{"compound": "HfO₃ (hafnium oxide)", "space_group": "Cmcm", "system": "ε_biax = +0.5% in the (010) plane", "method": "r2SCAN+D3(BJ)", "longest distance from O to its first shell of neighbours [Å]": 2.182, "strain normal to the (010) plane [%]": -0.419}
{"compound": "Zr2TiPt4Si4", "space_group": "Immm", "system": "-1.2% uniaxial strain along [010]", "method": "PBEsol", "volume [Å³ per atom]": 16}
{"compound": "TiRhCoPb", "space_group": "R3m", "method": "PBEsol+DMFT", "largest lasting moment of a d shell in the paramagnet [μB]": 1.107, "largest instantaneous moment of a d shell [μB]": 1.605}
{"compound": "SrB6", "space_group": "Pm-3m", "method": "r2SCAN", "formation energy [eV per atom]": -0.5, "experiment": "formation enthalpy -50.4 kcal/mol (298 K)"}
{"compound": "C₅H₅Br₂N", "space_group": "Pca2₁", "system": "external pressure of 6 GPa", "method": "PET-MAD-S 1.6+D3(BJ) (machine-learned potential)", "remark": "without LO-TO splitting", "highest zone-center phonon frequency [cm⁻¹]": 3282}
{"compound": "Mo₃Pt₃Co₂ intermetallic", "space_group": "Pmm2", "method": "EAM (force field)", "volume [Å³ per atom]": 14}
{"compound": "Co₃Ni intermetallic", "space_group": "R3̄m", "method": "LDA", "net magnetic moment [μB per atom]": 1.3}
{"compound": "Fe₃ZnCd₂ intermetallic", "space_group": "P4/mmm", "method": "TASK", "density of states within about 0.2 eV of the Fermi level [states/eV per atom]": 0.470, "spin polarisation near the Fermi level [%]": -49.79, "largest spin moment on one atom [μB]": 3.073}
{"compound": "YRhZn₄ intermetallic", "space_group": "F4̄3m", "method": "MACE-MPA-0 (machine-learned potential)", "bulk modulus [GPa]": 130}
{"compound": "chalcopyrite cadmium germanium arsenide", "system": "external pressure of 0.5 GPa", "method": "HSE12s", "theoretical smallest direct gap [eV]": 0.610, "experiment": "CdGeAs2 (chalcopyrite, I-42d) at ambient pressure: band gap 0.54 eV"}
{"compound": "Fe₄Pt₃Mn intermetallic", "space_group": "Pmmm", "method": "v2-sregTM", "theoretical band gap [eV]": 0.0}
{"compound": "SiO₂ (silica)", "space_group": "P2₁", "system": "+4.5% [100]/[010] shear strain", "method": "HSE06", "mean electron effective mass [electron masses]": 0.56, "experiment": "SiO2 (amorphous): electron mass 0.5 m_e (film, tunnelling effective mass, thermally grown thin oxide, Fowler-Nordheim tunnelling)"}
{"compound": "MoPt₃ intermetallic", "space_group": "Pm3̄m", "system": "ε_biax = -0.75% in the (001) plane", "method": "r2SCAN", "net magnetic moment [μB per atom]": 0.5}
{"compound": "SnGe2SSe5", "space_group": "Cm", "method": "HSE06+D3", "lattice constant a [Å]": 6.294, "lattice constant b [Å]": 10.87, "lattice constant c [Å]": 6.293, "density [g/cm³]": 5.329, "mean distance to the nearest neighbour [Å]": 2.505, "β of the conventional cell [°]": 90.67}
{"compound": "TiNiCl₆ (titanium nickel chloride)", "space_group": "P3̄1m", "method": "rev-vdW-DF2", "theoretical band gap [eV]": 0.9}
{"compound": "Co4Cu3Al", "space_group": "Cm", "method": "MACE-MPA-0 (machine-learned potential)", "formation energy [eV per atom]": 0.0}
{"compound": "Sr3Bi2Se6", "space_group": "R-3m", "method": "HSEsol", "theoretical band gap [eV]": 1.2}
{"compound": "rocksalt calcium oxide", "space_group": "Fm3̄m", "method": "GW (G0W0@HSE06)", "theoretical smallest direct gap [eV]": 7.121, "experiment": "smallest direct gap 7.08 eV (assigned to Γ though others put the least direct gap at X, at an unstated temperature)"}
{"compound": "Cd₂Ge₃ (cadmium germanide)", "space_group": "C2/m", "method": "HSE06", "density of states within about 0.2 eV of the Fermi level [states/eV per atom]": 0.382}
{"compound": "La₂TiZnAs₂O₂", "space_group": "P4̄m2", "system": "uniaxially strained by +0.75% along [100]", "method": "PBEsol", "volume [Å³ per atom]": 19}
{"compound": "Mg₃Cu₄Sn intermetallic", "space_group": "I4/mmm", "method": "LDA", "density of states within about 0.2 eV of the Fermi level [states/eV per atom]": 0.230}
{"compound": "Nb3MoC4", "space_group": "I4/mmm", "method": "PBEsol", "bulk modulus [GPa]": 330}
{"compound": "LaInTeSe", "space_group": "R3m", "method": "mTASK", "hole mass (harmonic mean over directions) [m_e]": 0.238}
{"compound": "zincblende beryllium sulfide", "system": "ε_biax = +1% in the (001) plane", "method": "TPSS", "theoretical band gap [eV]": 3.1, "experiment": "unstrained BeS (F-43m): band gap 5.5 eV"}